TiNb$_{2}$Ir$_{9}$ [P$\bar{3}$m1] by DFT-r2SCAN -> formation energy -0.7 eV/atom
K2GeMoN4 [I-4] by DFT-HSE06 -> volume per atom 17 Å3/atom
TaNbMoP$_{3}$ [Cm] by DFT-r2SCAN -> λ 0.256, electron mean free path λ (300 K) 8.900 nm
BiVO$_{4}$ [Pbcn] by DFT-r2SCAN (remark: without LO-TO splitting) -> maximum zone-center phonon frequency (no LO-TO splitting) 897 cm-1 [lab value: BiVO4 (monoclinic scheelite (clinobisvanite), C2/c): highest zone-centre phonon = 826 cm⁻¹ (powder, Raman spectroscopy)]